Simulation summary

With PBEsol, we obtain for GaAlB2Sb4 in Pmm2 a volume per atom of 23.1 Å3/atom.
With GLLB-SC, we obtain for m-HfO2 (under an applied pressure of 9 GPa) (remark: doubtful) a directional harmonic mean hole mass ⟨1/mh*⟩⁻¹ of 1.453 m0.
Calculations on an atomically thin sheet of PbO with HSE06 yield an EA of 1.74 eV.
In experiments on GeS0.25Se0.75 (alloy, Pnma), the band gap is 1.27 eV (nanostructure, diffuse reflectance). Calculations on ordered GeS0.25Se0.75 in No. 6 with GLLB-SC yield a calculated E_gap of 1.63 eV.
Calculations on Cr3Mo4TiN8 in No. 156 (biaxial ε∥ = -3%, (0001) plane) with r2SCAN yield a strain component in the direction normal to (0001) of 1.637 %.
Experimentally, Mg3P2 (Ia-3) has a formation enthalpy of -464 kJ/mol (298 K). Calculations on Mg3P2 in No. 164 with r2SCAN yield a formation enthalpy of -0.79 eV/atom.
With MACE-MPA-0 (machine-learned potential), we obtain for Ta4NBr in P4mm an elastic constant C44 of 7.35 GPa and a VRH Poisson's ratio of 0.368.
Calculations on SnGe2Se3 in P-3m1 with SevenNet-l3i5 (machine-learned potential) yield a volume per atom of 24.6 Å3/atom.
Calculations on Ni2PrSb2 in No. 139 with r2SCAN (remark: not the ground state) yield a density of electronic states g(E) within roughly 0.2 eV on either side of the Fermi level of 1.346 states/eV per atom, a spin polarisation near the Fermi level of 66.75 % and a highest spin magnetic moment among all atomic sites of 2.384 μB.
With PBEsol, we obtain for Ag2BrI in R3m a crystal density of 5.576 g/cm3, an average nearest-neighbor distance of 2.703 Å, a cell length a of 4.471 Å, a unit cell dimension c of 21.80 Å and an average Ag-site bond length (4 nearest neighbors) of 2.735 Å.
Calculations on ordered LuTa0.5Nb0.5O4 in No. 3 with PBE yield a cell length a of 5.089 Å, a b-axis length of 5.507 Å, a unit cell dimension c of 5.265 Å, a crystal density of 8.504 g/cm3, an average nearest-neighbor distance of 1.975 Å and a β (conventional cell) of 95.76 degrees.
With PBE, we obtain for wurtzite MnN a net spin moment of 0.72 μB per atom.